Q: What does SevenNet-l3i5 (machine-learned potential) give for CoRh2Ir (space group I-4m2) (remark: without LO-TO splitting)?
A: The top zone-centre optical mode is 191 cm-1.

Task: estimate the optB88-vdW result for TiNbRu₃Ag (space group Amm2, No. 38).
Answer: density of states within about 0.2 eV of the Fermi energy 0.640 states/eV per atom

Task: estimate the r2SCAN meta-GGA result for Ba₂SrCaSe₄ (space group Cmmm, No. 65).
Answer: ΔE_f -2.30 eV per atom

Q: What does DD-r2SCANH+SOC give for Hf₂TiO₆ (space group P3̄m1, No. 164)?
A: The calculated direct gap E_g,dir is 4.776 eV.

Task: estimate the HSE06 hybrid DFT result for Ba₂LuPO₆ (space group Fm3̄m, No. 225).
Answer: calculated band gap 6.35 eV

Task: estimate the AM05+U result for HfPd2O6 (space group P-31m) (remark: doubtful).
Answer: mean clamped-ion dielectric constant 10.12 and static refractive index n(0) averaged over directions 3.182

Q: What does optB86b-vdW give for TiNb2WP4 (space group Pmm2)?
A: The atomic volume is 15.3 Å3/atom.

Task: estimate the vdW-DF-cx result for Li₄BaAs₂ (space group R3̄m, No. 166) (remark: doubtful: it includes the strain energy of another functional's geometry).
Answer: ΔE_f -0.86 eV per atom

Task: estimate the HSE06 hybrid DFT result for LaAg2 (space group I4/mmm).
Answer: calculated band gap 0.00 eV

Task: estimate the MS0 result for Na₂AcYTe₂S₂ (space group P2/m, No. 10) (remark: doubtful).
Answer: m_h* (harmonic average over directions) 0.581 m₀

Task: estimate the DFT (PBEsol) result for ScO₂ (space group C2/m, No. 12) (+1.5% strain applied along the [100] axis).
Answer: lowest zone-center optical phonon frequency (negative if imaginary) 196.4 cm-1

Q: What does PET-OMAD-S (machine-learned potential) give for VTa₄MoC₆ (space group P3̄m1, No. 164)?
A: The ΔE_f is -0.52 eV per atom.

Q: What does HSE06 hybrid DFT give for half-Heusler ZrPtPb?
A: The calculated band gap is 1.11 eV.

Task: estimate the DFT (PBEsol) result for NaCuSe (space group Cmcm, No. 63).
Answer: atomic volume 21.3 Å3/atom
Experimentally, NaCuSe (P4/nmm) has a volume of 19.11 Å³/atom (diffraction).

Q: What does DFT-LDA give for Hf₃TaN (space group Pm3̄m, No. 221)?
A: The density of states within about 0.2 eV of the Fermi energy is 0.541 states/eV per atom.

Q: What does r2SCAN meta-GGA give for Rh₂CuSi₂ (space group P4/mbm, No. 127)?
A: The ΔE_f is -0.57 eV per atom.